First-principles data

| Crystal | Space group | System | Functional | Result | expt. |
|---|---|---|---|---|---|
| ordered Cd₀.₅Zn₀.₅I₂ | P4̄m2 | copper-for-zinc substitution, site fraction 1/4 | r²SCAN+D3(BJ) | lattice parameter a 4.224 Å; c-axis length 12.78 Å; mean dopant–neighbour distance over the 4 closest atoms 2.594 Å; atomic volume change ΔΩ/Ω0 -1.319 % | - |
| SnSbAs₂ | R3m | lead-for-antimony substitution, site fraction 1/7 | r²SCAN+rVV10 | lattice parameter a 3.966 Å; c-axis length 22.62 Å; mean dopant–neighbour distance over the 3 closest atoms 2.919 Å; atomic volume change ΔΩ/Ω0 -0.042 % | - |
| Cu₅Ge | R32 | - | DFT-r2SCAN | lattice parameter a 4.462 Å; c-axis length 12.57 Å | - |
| hafnium trisulfide (HfS₃) | P2₁/m | - | r²SCAN+D3(BJ) | lattice parameter a 5.098 Å; lattice parameter b 3.594 Å; c-axis length 8.970 Å | a = 5.114, b = 3.608, c = 8.974 Å (monoclinic ZrSe3-type, powder XRD, on the paper's own axes) |
| Ni₂Fe | P6̄2m | cobalt-for-iron substitution (site 1 of 2), site fraction 1/9 | DFT-r2SCAN | lattice parameter a 6.821 Å; c-axis length 2.453 Å; mean dopant–neighbour distance over the 11 closest atoms 2.421 Å; atomic volume change ΔΩ/Ω0 -0.363 % | - |
| InGaAl2N4 | P-42c | P substituting for N, 1 in 16 | DFT-r2SCAN | lattice parameter a 4.637 Å; c-axis length 9.133 Å; mean dopant–neighbour distance over the 4 closest atoms 2.249 Å; atomic volume change ΔΩ/Ω0 4.156 % | - |
| Ni₄Ti₃ | R3̄ | yttrium-for-titanium substitution, site fraction 1/12 | DFT-r2SCAN | lattice parameter a 11.29 Å; c-axis length 5.045 Å; mean dopant–neighbour distance over the 10 closest atoms 2.789 Å; atomic volume change ΔΩ/Ω0 3.066 % | - |
| Co2Al | I4/mcm | - | DFT-r2SCAN | lattice parameter a 5.379 Å; c-axis length 5.031 Å; density ρ 6.610 g/cm³; average distance from each atom to its closest neighbor 2.337 Å; average nearest-neighbor distance around Al (CN = 10) 2.423 Å | - |
| SnGe | F-43m | - | DFT-r2SCAN | lattice parameter a 6.127 Å; density ρ 5.525 g/cm³; average distance from each atom to its closest neighbor 2.653 Å; average nearest-neighbor distance around Ge (CN = 4) 2.653 Å | - |
| Al₃NiPt | P3m1 | - | DFT-r2SCAN | lattice parameter a 4.116 Å; c-axis length 5.033 Å; density ρ 7.527 g/cm³; average distance from each atom to its closest neighbor 2.469 Å; min. internuclear distance 2.443 Å | - |
| Na2Ti3O7-type lithium trititanate | - | tantalum-for-titanium substitution (site 3 of 3), site fraction 1/12 | DFT-r2SCAN | lattice parameter a 7.562 Å; lattice parameter b 3.747 Å; c-axis length 9.410 Å; mean dopant–neighbour distance over the 5 closest atoms 1.946 Å; atomic volume change ΔΩ/Ω0 1.436 % | - |
| Cr₄Mo₈S₈AsSe₁₅ | P3m1 | - | r²SCAN+rVV10 | lattice parameter a 6.586 Å; c-axis length 19.32 Å | - |
| AlIn₅As₄Sb₂ | P1 | tin-for-antimony substitution (next to 1 Al and 3 In), site fraction 1/4 | DFT-r2SCAN | lattice parameter a 4.315 Å; lattice parameter b 7.216 Å; c-axis length 11.62 Å; mean dopant–neighbour distance over the 4 closest atoms 2.742 Å; atomic volume change ΔΩ/Ω0 -0.047 % | - |
| In₈PCAs₆ | Amm2 | large pair separation | DFT-r2SCAN | lattice parameter a 8.379 Å; lattice parameter b 8.385 Å; c-axis length 23.93 Å; d_min(C–C) 7.401 Å | - |
| Sr2Ag2Ge | - | (010) film, about 12 Å thick (on the ordered crystal's own axes) | DFT-PBEsol | lattice parameter a 8.542 Å; lattice parameter b 11.52 Å; average distance from each atom to its closest neighbor 2.885 Å; separation of the outermost nuclei along the surface normal 10.64 Å | - |
| GdVO4 | I41/amd | Br substituting for O, 1 in 24 | DFT-PBEsol | lattice parameter a 7.248 Å; c-axis length 6.370 Å; avg. dopant–NN distance 2.332 Å; atomic volume change ΔΩ/Ω0 2.939 % | - |
| cesium hexachloroosmate (Cs₂OsCl₆) | Fm3̄m | - | DFT-r2SCAN | lattice parameter a 10.28 Å; density ρ 4.087 g/cm³; average distance from each atom to its closest neighbor 2.635 Å; min. internuclear distance 2.347 Å | a = 10.23 Å (cubic), density = 4.24 g/cm³ (cubic) |
| Ga8As5SeSb2 | P1 | close pair | DFT-r2SCAN | lattice parameter a 10.07 Å; lattice parameter b 10.08 Å; c-axis length 10.16 Å; d_min(Se–Se) 4.165 Å | - |
| Bi₂Sr₂O₂Se₃ | C2/m | sulfur-for-selenium substitution (10-fold site), site fraction 1/9 | DFT-r2SCAN | lattice parameter a 13.57 Å; lattice parameter b 4.092 Å; c-axis length 9.561 Å; mean dopant–neighbour distance over the 10 closest atoms 3.213 Å; atomic volume change ΔΩ/Ω0 -0.921 % | - |
| Y5InSe4 | I4/m | - | DFT-r2SCAN | lattice parameter a 9.286 Å; c-axis length 5.859 Å; density ρ 5.753 g/cm³; average distance from each atom to its closest neighbor 2.917 Å; min. internuclear distance 2.914 Å | - |
| CdTlFBr₂ | P2₁/m | - | r²SCAN+rVV10 | lattice parameter a 7.947 Å; lattice parameter b 4.054 Å; c-axis length 8.784 Å; density ρ 6.126 g/cm³; average distance from each atom to its closest neighbor 2.514 Å; interaxial angle β in the conventional cell 108.3 deg | - |
| β-bismuth monoiodide | - | - | r²SCAN+D3(BJ) | lattice parameter a 14.91 Å; lattice parameter b 4.368 Å; c-axis length 10.69 Å | a = 14.359, b = 4.423, c = 10.481 Å (single crystal, 302 K, single-crystal X-ray diffraction, on the paper's own axes) |
| Al₄NiSc | P2₁/m | - | DFT-r2SCAN | lattice parameter a 3.955 Å; lattice parameter b 6.530 Å; c-axis length 7.695 Å | - |
| Bi₂AuY | C2/m | - | DFT-PBEsol | lattice parameter a 6.533 Å; lattice parameter b 6.538 Å; c-axis length 10.05 Å | - |